First-principles data

compound & space group & case & theory & remark & result & measured \\
\hline
NiSi2 & Fm-3m & (110) surface, 5.7 Å film & PBEsol & - & density of electronic states g(E) within roughly 0.2 eV on either side of the Fermi level 0.472 states/eV per atom & - \\
Ga2AlNAs2 & #119 & (1 0 0) face, 7.5 Å film & LDA & - & calculated E_gap 0.00 eV & - \\
TlSe-type thallium indium diselenide & - & - & PBE & - & hole eff. mass (directional harmonic avg.) 0.552 m0 & - \\
rutile germania & - & (1 0 0) face, 8.9 Å film & r2SCAN & doubtful: it includes the strain energy of another functional's geometry & surface energy σ 1.23 J m-2 & - \\
In2Ga2AlAs5 & #44 & (1 0 0) face, 6.2 Å film & PBEsol & - & surface energy σ 0.68 J m-2 & - \\
MnP & Pnma & (100) surface, 10.3 Å film & PBEsol & - & surface energy σ 2.92 J m-2 & - \\
zircon-type lutetium orthovanadate & - & (1 1 0) face, 7.5 Å film & r²SCAN+rVV10 & - & surface energy σ 1.15 J m-2 & - \\
NiCu2 & #225 & (1 1 1) face, 9.3 Å film & r2SCAN & - & E_vac − E_F 5.11 eV & - \\
WC-type molybdenum monocarbide & - & (11-20) face, 4.3 Å film & PBEsol & - & mean nearest-neighbor separation 2.063 angstrom; vertical distance between the film's topmost and bottommost nuclei 2.678 angstrom; shortest interatomic contact 2.024 angstrom & - \\
MnFe2Ni9 & #164 & (0001) face, 18.2 Å film & PBEsol & - & surface energy σ 2.45 J m-2 & - \\
CdHg2Se3 & #156 & - & PBEsol & - & lattice parameter along the a axis 4.336 angstrom; unit-cell edge length c 10.60 angstrom; density ρ 7.221 g/cm3; mean nearest-neighbor separation 2.651 angstrom; shortest interatomic contact 2.644 angstrom & - \\
WGeSi & #107 & - & PBEsol & - & density of electronic states g(E) within roughly 0.2 eV on either side of the Fermi level 0.158 states/eV per atom; Fermi-surface average of v_F 5.011 10⁵ m/s; Voigt–Reuss–Hill shear modulus 167.4 GPa; Young's modulus E in the Hill approximation 397.7 GPa; single-crystal elastic constant C11 385.4 GPa; single-crystal elastic constant C12 137.1 GPa & - \\
Co4HfZrGe4 & #65 & - & PBE & - & formation energy -0.45 eV per atom & - \\
HfPtSi & #216 & (1 1 0) face, 8.6 Å film & PBE & - & conduction band minimum below the vacuum level 3.97 eV & - \\
Li2AgSn & #216 & (1 1 0) face, 9.3 Å film & r²SCAN+rVV10 & - & density of electronic states g(E) within roughly 0.2 eV on either side of the Fermi level 0.388 states/eV per atom & - \\
Ge3Si11C2 & #8 & - & optB88-vdW & doubtful: it includes the strain energy of another functional's geometry & formation energy 0.24 eV per atom & - \\
CuGaI4 & #82 & neutral Ga-on-Cu antisite defect, 30-atom cell & PBEsol & - & average outward displacement of the defect's nearest neighbors 0.491 angstrom; largest displacement magnitude among host-lattice atoms 0.511 angstrom & - \\
MgZn3Ge2Si2N8 & #1 & - & PET-MAD-S 1.6+D3(BJ) (machine-learned potential) & - & formation energy -0.83 eV per atom & - \\
ScNiSi & #62 & - & PBE & - & lattice parameter along the a axis 6.433 angstrom; b-axis lattice constant 4.014 angstrom; unit-cell edge length c 6.961 angstrom & a = 6.38, b = 4.02, c = 6.93 Å (diffraction, on the paper's own axes) \\
BaMoS4 & #88 & - & HSE06@PBE & - & calculated minimum direct band gap 2.115 eV & - \\
MgHgZn2S4 & #156 & - & PET-OMat-S (machine-learned potential) & - & Voigt–Reuss–Hill shear modulus 23.13 GPa; Young's modulus E in the Hill approximation 61.37 GPa; single-crystal elastic constant C11 88.40 GPa; single-crystal elastic constant C12 43.54 GPa; single-crystal elastic constant C13 39.00 GPa; single-crystal elastic constant C33 112.2 GPa & - \\
RuCu2Al6 & P-3m1 & - & PET-MAD-S 1.6 (machine-learned potential) & - & Voigt–Reuss–Hill shear modulus 48.70 GPa; Young's modulus E in the Hill approximation 126.5 GPa; single-crystal elastic constant C11 173.1 GPa; single-crystal elastic constant C12 79.65 GPa; single-crystal elastic constant C13 64.61 GPa; single-crystal elastic constant C33 179.9 GPa & - \\
CdZnCl2Br2 & #8 & sheet, 1 layer & r²SCAN+D3(BJ) & - & average electron effective mass 0.41 m0 & - \\
TiN & I4/mmm & O substituting for N, under -1% of biaxial strain in the (001) plane, 1 in 16 & PBEsol & - & substitution energy E_sub -1.50 eV & - \\
BiSbScFeO6 & #146 & - & HSE06 & doubtful: it includes the strain energy of another functional's geometry & formation energy referenced to the R3 phases of Bi2ScFeO6 and Sb2ScFeO6 15.34 meV per atom & - \\
alpha-germanium telluride & - & (11-20) face, 4.2 Å film & PBEsol & - & ionization potential 4.59 eV & - \\
nickel(II) bromide & - & sheet & PBEsol & - & maximum atom-resolved spin moment 1.366 μ_B & - \\
cuprous chromite & #12 & - & PBEsol & - & maximum atom-resolved spin moment 2.261 μ_B & CuCrO2 (R-3m): ordered moment 2.8 μB (single crystal, for Cr, 5 K, neutron diffraction) \\
Ag3Sb & Pm-3m & - & PBE & - & density ρ 9.335 g/cm3; mean nearest-neighbor separation 3.037 angstrom; lattice parameter along the a axis 4.295 angstrom; mean nearest-neighbour (NN) distance of silver for a coordination number of 12 3.037 angstrom; mean nearest-neighbour (NN) distance of antimony for a coordination number of 12 3.037 angstrom & Ag3Sb (dyscrasite, Pmm2): density 9.74 g/cm³ \\
GaAlNAs & P3m1 & - & LDA & - & density of electronic states g(E) within roughly 0.2 eV on either side of the Fermi level 0.102 states/eV per atom & - \\
LaNiZn & #189 & (10-10) face, 6.2 Å film & PBE & - & density of electronic states g(E) within roughly 0.2 eV on either side of the Fermi level 0.942 states/eV per atom & - \\
VN & P63/mmc & - & MACE-MPA-0 (machine-learned potential) & - & V/N 8.9 Å3/atom & VN (Fm-3m): volume 8.79 Å³/atom (diffraction) \\